Sn$_{2}$SiGe$_{3}$ (space group Imm2) by DFT-PBEsol => cell parameter a 4.175 Å, length of lattice vector b 4.193 Å, lattice constant c 17.86 Å, D$_{calc}$ 5.135 g cm⁻³, avg. NN distance r$_{NN}$ 2.523 Å, minimum interatomic distance excluding H atoms 2.467 Å
Pb$_{3}$BrI$_{5}$ (space group P3m1), substitutional selenium on the iodine site (site 1 of 5), 1 in 20 by rVV10 => cell parameter a 4.547 Å, lattice constant c 20.67 Å, ⟨d$_{NN}$⟩ (dopant site, 3-fold coordination) 2.965 Å, relative change in volume per atom -1.470 %
sphalerite-type CdTe by DFT-PBE => cell parameter a 6.595 Å, D$_{calc}$ 5.557 g cm⁻³, avg. NN distance r$_{NN}$ 2.856 Å, shortest nearest-neighbor distance 2.856 Å [expt.: a = 6.482 Å (zincblende, 298 K), density 5.86 g/cm³ (300 K)]
NbSiAs, (100) surface slab, about 10 Å thick by DFT-PBEsol => cell parameter a 3.475 Å, length of lattice vector b 7.877 Å, avg. NN distance r$_{NN}$ 2.564 Å, vertical distance between the top and bottom atoms 8.692 Å
Li$_{4}$Ag$_{2}$PbBi (space group R3m) by DFT-PBEsol => cell parameter a 4.711 Å, lattice constant c 23.20 Å
ScAlN2 (space group P3m1) by DFT-PBE => cell parameter a 3.338 Å, lattice constant c 5.197 Å, D$_{calc}$ 3.311 g cm⁻³, avg. NN distance r$_{NN}$ 1.952 Å, shortest nearest-neighbor distance 1.893 Å
Ti$_{2}$Pt$_{2}$GeSi (space group R3m), under -0.8% of biaxial strain in the (0001) plane ({111} on the underlying cubic axes) by DFT-PBE => cell parameter a 4.168 Å, lattice constant c 20.73 Å
Li2TaNbO6 (space group R3) by DFT-PBEsol => cell parameter a 5.136 Å, lattice constant c 13.79 Å, D$_{calc}$ 6.065 g cm⁻³, avg. NN distance r$_{NN}$ 1.928 Å, mean nearest-neighbour (NN) distance of lithium for a coordination number of 6 2.151 Å
NiSi (space group Pmmn) by DFT-r2SCAN => cell parameter a 2.990 Å, length of lattice vector b 3.251 Å, lattice constant c 4.663 Å, D$_{calc}$ 6.358 g cm⁻³, avg. NN distance r$_{NN}$ 2.330 Å, shortest nearest-neighbor distance 2.330 Å [expt.: a = 3.021 Å (synchrotron powder XRD, on the paper's own axes); NiSi (B31 (MnP type), Pnma): density 5.86 g/cm³]
YVSi$_{2}$ (space group Pmc2$_{1}$) by DFT-PBE => cell parameter a 3.759 Å, length of lattice vector b 5.382 Å, lattice constant c 6.895 Å, D$_{calc}$ 4.667 g cm⁻³, avg. NN distance r$_{NN}$ 2.537 Å, shortest nearest-neighbor distance 2.380 Å
Fe$_{3}$Co$_{2}$ (space group R$\bar{3}$m) by DFT-PBE => cell parameter a 4.019 Å, lattice constant c 12.29 Å, D$_{calc}$ 8.273 g cm⁻³, avg. NN distance r$_{NN}$ 2.446 Å, shortest nearest-neighbor distance 2.443 Å
ordered Ba$_{0.5}$Sr$_{0.5}$Si$_{2}$ (space group I$\bar{4}$m2) by DFT-PBEsol => cell parameter a 4.497 Å, lattice constant c 13.92 Å
ZrNb$_{2}$N$_{3}$ (space group Amm2) by DFT-r2SCAN => cell parameter a 2.884 Å, length of lattice vector b 3.006 Å, lattice constant c 15.66 Å, D$_{calc}$ 7.803 g cm⁻³, avg. NN distance r$_{NN}$ 2.238 Å, mean nearest-neighbour (NN) distance of zirconium for a coordination number of 6 2.291 Å
ScZrCo$_{4}$ (space group F$\bar{4}$3m) by DFT-PBEsol => cell parameter a 6.766 Å
Si$_{5}$C$_{2}$Ge$_{2}$Sn (space group R3m) by DFT-r2SCAN => cell parameter a 3.631 Å, lattice constant c 46.07 Å
AgAl$_{3}$ (space group Cmmm), substitutional copper on the silver site, 1 in 8 by DFT-r2SCAN => cell parameter a 5.618 Å, length of lattice vector b 8.069 Å, lattice constant c 2.839 Å, ⟨d$_{NN}$⟩ (dopant site, 12-fold coordination) 2.784 Å, relative change in volume per atom -1.273 %
LiCu3 (space group I4/mmm) by DFT-PBE => cell parameter a 3.638 Å, lattice constant c 7.323 Å, D$_{calc}$ 6.771 g cm⁻³, avg. NN distance r$_{NN}$ 2.572 Å, shortest nearest-neighbor distance 2.572 Å
LiCu$_{2}$P$_{2}$ (space group I4/mmm) by DFT-PBE => cell parameter a 3.911 Å, lattice constant c 9.557 Å [expt.: a = 3.887, c = 9.55 Å (diffraction)]
PdSeS (space group P2$_{1}$/c) by DFT-PBEsol => cell parameter a 5.670 Å, length of lattice vector b 7.677 Å, lattice constant c 5.576 Å, D$_{calc}$ 5.951 g cm⁻³, avg. NN distance r$_{NN}$ 2.278 Å, conventional unit-cell parameter β 90.63 degrees
GaAl$_{2}$N$_{3}$ (space group P2) by DFT-r2SCAN => cell parameter a 4.414 Å, length of lattice vector b 4.412 Å, lattice constant c 6.979 Å
BaNCSCl (space group P2$_{1}$/m) by DFT-PBEsol => cell parameter a 5.824 Å, length of lattice vector b 4.590 Å, lattice constant c 8.580 Å, D$_{calc}$ 3.385 g cm⁻³, avg. NN distance r$_{NN}$ 1.993 Å, conventional unit-cell parameter β 99.07 degrees [expt.: a = 5.886, b = 4.658, c = 8.644 Å (single crystal, single-crystal X-ray diffraction, on the paper's own axes)]
ScVSi2S2 (space group P4mm), As substituting for Si, 1 in 8 by DFT-PBEsol => cell parameter a 3.435 Å, lattice constant c 7.637 Å, ⟨d$_{NN}$⟩ (dopant site, 8-fold coordination) 2.601 Å, relative change in volume per atom 0.805 %
Pt$_{3}$PdSi$_{4}$ (space group Pm), under +1.5% of biaxial strain in the (010) plane (on the ordered crystal's own axes) by DFT (LDA) => cell parameter a 5.622 Å, length of lattice vector b 3.503 Å, lattice constant c 6.016 Å
ordered Ga$_{0.5}$Al$_{0.5}$P (space group R3m) by DFT-PBE => cell parameter a 3.895 Å, lattice constant c 19.08 Å, D$_{calc}$ 3.154 g cm⁻³, avg. NN distance r$_{NN}$ 2.383 Å, mean nearest-neighbour (NN) distance of gallium for a coordination number of 4 2.388 Å